crystal  symmetry  system  functional  remark  work function [eV]  expt.
antimony(III) sulfide  -  Cd incorporated on the Sb sublattice (Cd_Sb) (5-fold site) in a sheet, Cd doping level: 25%  LDA  doubtful  5.50  -
Se4TiW  -  two-dimensional structure  PBE  -  5.55  -
CsCl-type LiPb(110) surface  -  7.4-Å-thick slab  PBE  -  3.86  -
molybdenum(110) surface  Im-3m  11.0-Å-thick slab  optB88-vdW  -  4.77  work function = 4.95 eV ((110) face)
CoCu2Ti(110) surface  P4mm  6.4-Å-thick slab  PBEsol  -  4.71  -
zirconium(IV) telluride  P-3m1  two-dimensional structure, 2-layer  optB88-vdW  -  5.11  -
AsNi2Sb(11-20) surface  P-6m2  9.4-Å-thick slab  PBEsol  -  4.74  -
Al3IrPt(11-20) surface  P3m1  4.2-Å-thick slab  PBE  -  4.63  -
CHf2N2Ti(010) surface  Imm2  9.0-Å-thick slab  r2SCAN  -  2.68  -
metallic lithium  -  slab cut parallel to the (0001) plane, ≈10-Å-thick layer  r2SCAN  -  3.36  -
ditantalum carbide  -  slab cut parallel to the (10-10) plane, ≈11-Å-thick layer  PBE  -  3.64  -
O4OsPt(010) surface  Cmmm  6.4-Å-thick slab  RPBE  -  6.39  -
Cu2MnSn(100) surface  Ama2  8.5-Å-thick slab  PBEsol  not the ground state  4.50  -
Cu2Ge2Sr(100) surface  I4/mmm  4.2-Å-thick slab  PBEsol  -  3.60  -
IrZr2(101) surface  I4/mcm  6.4-Å-thick slab  LDA  -  3.59  -
Ge4H  -  two-dimensional structure, Br substituted for the outermost H atoms  optB88-vdW  doubtful  5.57  -
N6Ti5V(100) surface  C2/m  6.3-Å-thick slab  LDA  -  3.22  -
MoPt(100) surface  Pmma  4.5-Å-thick slab  PBE  -  5.00  -
Pt3Se4Te2(010) surface  C2/m  5.8-Å-thick slab  PBE  -  5.29  -
MnP-type nickel monosilicide(001) surface  -  8.4-Å-thick slab  r2SCAN  -  4.57  NiSi (Pnma): work function = 4.84 eV (approximate value)
tungsten digermanide(001) surface  I4/mmm  16.4-Å-thick slab  PBE  -  4.49  -
HfO2  -  (100) film, about 7 Å thick, with S for the outermost O  PBE  -  4.13  -
NiB  Cmcm  (001) surface, 8.9 Å film  PBEsol  -  5.30  -
Fe3Ge  Pm-3m  (111) surface, 8.4 Å film  r2SCAN  -  4.63  -